Computed values

| compound | symmetry | system | method | remark | result | experimental value |
|---|---|---|---|---|---|---|
| AgNaClBr | P3m1 | - | DFT-PBEsol | - | formation energy -0.99 eV atom⁻¹ | - |
| InTlSe2 | I4/mcm, no. 140 | - | PET-OMAD-S (machine-learned potential) | - | mean atomic volume 26.0 Å3/atom | volume 27.77 Å³/atom (diffraction) |
| TaAsCl | - | nanosheet, ε = +3.2% along the shortest lattice translation, zero transverse strain | DFT-PBE | - | calculated electronic band gap 0.00 eV | - |
| PdTa2S2Se4 | C2/m | - | PBE+D3(BJ) | - | mean atomic volume 20.5 Å3/atom | - |
| LiCrRu2 | Fm-3m, no. 225 | - | DFT-PBEsol | - | near-Fermi-level density of states (DOS, window half-width ≈ 0.2 eV) 0.802 states/eV per atom; Fermi velocity averaged over the Fermi surface 3.517 10⁵ m/s; G_Hill 85.60 GPa; Young's modulus E in the Hill approximation 228.7 GPa; elastic stiffness constant C11 335.7 GPa; elastic stiffness constant C12 180.3 GPa | - |
| MgCd2ZnSe4 | R3m, no. 160 | - | DFT (r2SCAN) | - | mean atomic volume 26.7 Å3/atom | - |
| LiAlS2 | R3m | on the lattice of LiAlSe2 | DFT-PBEsol | - | average electron effective mass 0.26 m0 | - |
| TaMoCo4 | F-43m | - | DFT-PBE | - | mean atomic volume 12.3 Å3/atom | - |
| Bi3SbSe6 | - | sheet, +1% uniaxial strain in its plane, at right angles to a shortest lattice vector | PBE0@PBE | - | calculated electronic band gap 1.75 eV | - |
| InAlS3 | R-3, no. 148 | - | DFT-PBEsol | - | a-axis length 6.277 Å; c lattice constant 17.05 Å; crystallographic density D_x 4.074 g cm⁻³; mean nearest-neighbour (NN) spacing 2.424 Å | - |
| CaMn3V4O12 | Cm, no. 8 | - | DFT (r2SCAN) | - | total magnetic moment per atom 0.95 μB/atom | - |
| BaSnTi2O6 | Pmm2, no. 25 | - | MACE-MPA-0 (machine-learned potential) | without LO-TO splitting | top zone-centre optical mode 809 cm⁻¹ | - |
| α-GeTe | R3m | - | DFT-PBE | - | a-axis length 4.219 Å; c lattice constant 10.86 Å; crystallographic density D_x 5.957 g cm⁻³; mean nearest-neighbour (NN) spacing 2.847 Å; shortest interatomic distance involving Ge 2.847 Å | a = 4.17, c = 10.71 Å (rhombohedral), density 6.14 g/cm³ |
| Cs2Ag3CrO4 | Ibam, no. 72 | - | PBE+U | - | a-axis length 5.821 Å; unit-cell parameter b 11.61 Å; c lattice constant 12.87 Å | - |
| Co21B6Sn2 | Fm-3m, no. 225 | - | DFT-PBE | - | largest atomic spin magnetic moment 1.750 μB | - |
| Zr2TiSiO8 | I-4m2, no. 119 | - | hybrid DFT (HSE06) | - | calculated electronic band gap 5.38 eV | - |
| ScGaNb2O8 | C222, no. 21 | - | DFT-PBEsol | - | mean atomic volume 12.7 Å3/atom | - |
| STO (SrTiO3) | P63/mmc, no. 194 | (0001)-plane biaxial strain: +2.4% | rigid-ion Morse (force field) | - | strain-induced change in total energy 13.49 meV per atom; average in-plane stress (σ_xx + σ_yy)/2 (tensile > 0) 6.858 GPa | - |
| Ga8SeS7 | P3m1, no. 156 | at 1 gigapascals | PET-OMAD-S+D3(BJ) (machine-learned potential) | - | mean atomic volume 20.1 Å3/atom | - |
| Ca2LaNbO6 | Fm-3m | - | DFT-PBEsol | - | calculated smallest valence-to-conduction band gap at the same k-point 3.026 eV | - |
| antiperovskite La3InN | Pm-3m | -3% biaxial strain in the (001) plane | DFT (r2SCAN) | - | calculated electronic band gap 0.00 eV | - |
| CuAl2-type In2Cu | I4/mcm, no. 140 | - | revPBE | doubtful: it includes the strain energy of another functional's geometry | formation energy 0.02 eV atom⁻¹ | - |
| VMo3S8 | Imm2 | - | PBE+D3(BJ) | - | crystallographic density D_x 4.854 g cm⁻³; mean nearest-neighbour (NN) spacing 2.374 Å; a-axis length 3.147 Å; unit-cell parameter b 23.72 Å; c lattice constant 5.455 Å; mean V-site bond distance (CN = 6) 2.343 Å | - |
| Ga3AlN4 | Pm, no. 6 | - | DFT (r2SCAN) | - | K_0 201 GPa | - |